First-principles data

Q: What does DFT-LDA give for a neutral Hf vacancy in HfZrFe4 in F-43m (24-atom cell)?
A: The electronic density of states near the Fermi level (within about 0.4 eV) is 1.091 states/eV per atom, the spin polarisation near the Fermi level is -11.61 %, the net spin magnetic moment per cell is 22.97 μ_B and the max. atomic spin moment m_s is 1.788 μ_B.

Q: What does PBEsol+DMFT give for the (100) face of tetragonal RhFeBaAs2 in I-4m2 (6.0 Å slab)?
A: The computed band gap is 0.00 eV.

Task: estimate the r2SCAN meta-GGA result for Li on the Ni site in tetragonal NiCr2O4 (nickel(II) chromite) in I4_1/amd (1 of 4 replaced) (remark: doubtful: it includes the strain energy of another functional's geometry).
Answer: ΔE_sub -3.74 eV

Task: estimate the WC result for trigonal Na2RbCs3As2 in P3m1 (remark: doubtful: it includes the strain energy of another functional's geometry).
Answer: excess enthalpy over a mechanical mixture of P63/mmc Rb2NaAs and P63/mmc Cs2NaAs 2.510 meV per atom

Q: What does DFT (PBEsol) give for a neutral O vacancy in Rb7Au5O2 in Immm (28-atom cell, from the pure elements) (remark: doubtful: a label or description may not fit the structure that was computed)?
A: The energy of formation is 3.34 eV.

Task: estimate the DFT-LDA result for a neutral missing As atom in trigonal B6N3P2As in P3m1 (48-atom host supercell).
Answer: electronic density of states near the Fermi level (within about 0.4 eV) 0.085 states/eV per atom

Q: What does PET-OMat-S (machine-learned potential) give for triclinic MnLiNaI3Br in P1?
A: The V/N is 40.5 Å3/atom.

Task: estimate the HSE06 hybrid DFT result for Sn substituting for Si (site 2 of 3) in Si6CGe5 in C2 (1 in 24) (remark: doubtful: the cell isn't fully relaxed).
Answer: computed max. energy gap near E_F 0.718 eV and computed ε(lowest unoccupied) − ε(highest occupied) 0.718 eV

Q: What does DFT (PBEsol) give for neutral H in an interstitial position in tetragonal RuCa6O8 in I4/mmm (30-atom host supercell) (remark: doubtful: the average over energy may be far from the value at the Fermi level itself, and can even change the other way)?
A: The electronic density of states near the Fermi level (within about 0.4 eV) is 0.256 states/eV per atom and the spin polarisation near the Fermi level is -80.51 %.

Q: What does DFT (PBEsol) give for monoclinic NiK2Cs2O4 in Cm?
A: The computed band gap is 0.00 eV.

Q: What does HSE06 hybrid DFT give for a (101) slab of Au4Rh (film thickness ~10 Å, {531}-oriented with respect to the parent cubic axes, Ag in place of the outermost Au)?
A: The work function φ is 4.67 eV.

Q: What does r²SCAN+rVV10 give for Pt on the vanadium site in rhombohedral Ba3V2O8 (barium orthovanadate) in R-3m (1 of 4 replaced)?
A: The net spin magnetic moment per cell is 1 μ_B and the max. atomic spin moment m_s is 0.331 μ_B.

Task: estimate the TASK result for the (110) face of monoclinic NaO2Cl in C2/c (12.9 Å slab).
Answer: IP 4.74 eV

Task: estimate the r2SCAN meta-GGA result for a (110) film of Co5Pt4 (about 11 Å thick ({100} on the underlying cubic axes), with Ni for the outermost Co).
Answer: work function φ 5.14 eV

Task: estimate the DFT-LDA result for cubic AlCuPtTi in F-43m.
Answer: electronic density of states near the Fermi level (within about 0.2 eV) 0.405 states/eV per atom and mean Fermi speed 2.592 10⁵ m/s

Q: What does HSE06 hybrid DFT give for a neutral missing Pd atom (4-fold site) in orthorhombic In4AgPd3Ba2 in C222 (30-atom simulation cell, with respect to the elemental phases) (remark: doubtful: it includes the strain energy of another functional's geometry)?
A: The energy of formation is 1.49 eV.

In experiments on undoped HgAgPS4 (Pc), the band gap is 2.63 eV (optical band gap).
Task: estimate the r²SCAN+D3(BJ)-ATM result for Sb on the S site (site 1 of 4) in monoclinic HgAgPS4 in Pc (1 of 16 replaced).
Answer: computed max. energy gap near E_F 0.779 eV and computed ε(lowest unoccupied) − ε(highest occupied) 0.498 eV

Task: estimate the HSE06 hybrid DFT result for a neutral missing H atom in trigonal FeMgRb2H6 in P-3m1 (60-atom host supercell).
Answer: average displacement of first-nearest-neighbor atoms away from the defect site 0.146 Å and largest displacement magnitude among host-lattice atoms 0.258 Å

Task: estimate the r²SCAN+SOC result for tetragonal SnAg8 in I4/mmm.
Answer: formation energy from the elements 0.02 eV per atom

Q: What does HSE06 hybrid DFT give for the (110) face of monoclinic NiHf4Ge4 in C2/m (3.5 Å slab) (remark: doubtful: it includes the strain energy of another functional's geometry)?
A: The γ_surf is 2.08 J m⁻².

Q: What does DFT (PBEsol) give for rhombohedral Al6PAs5 in R3?
A: The hole conductivity effective mass (directional harmonic mean) is 0.314 m_e.

Q: What does r2SCAN meta-GGA give for the (10-10) face of rhombohedral AuPd2Ba in R-3m (4.0 Å slab)?
A: The γ_surf is 1.01 J m⁻².

Q: What does PBEsol+DMFT give for Na on the Ca site in monoclinic FeCaO2Cl in C2/m (1 of 6 replaced) (remark: not the ground state)?
A: The maximum long-time d-shell magnetic moment in the paramagnetic phase is 4.679 μ_B and the maximum instantaneous local moment of a d shell is 4.709 μ_B.

Q: What does optB88-vdW give for monoclinic NiNbZrSi2 in C2/m (remark: doubtful: it includes the strain energy of another functional's geometry)?
A: The formation energy from the elements is -0.73 eV per atom.